First-principles data

## rutile SnO2 in P42/mnm
B3LYP results
elastic constant C33: 426 GPa
elastic constant C44: 96.2 GPa
elastic constant C66: 194 GPa
measured: C33 = 449.6 GPa (single crystal), C44 = 103 GPa (single crystal, ultrasonic pulse superposition), C66 = 207.4 GPa (cassiterite (rutile structure), 298 K)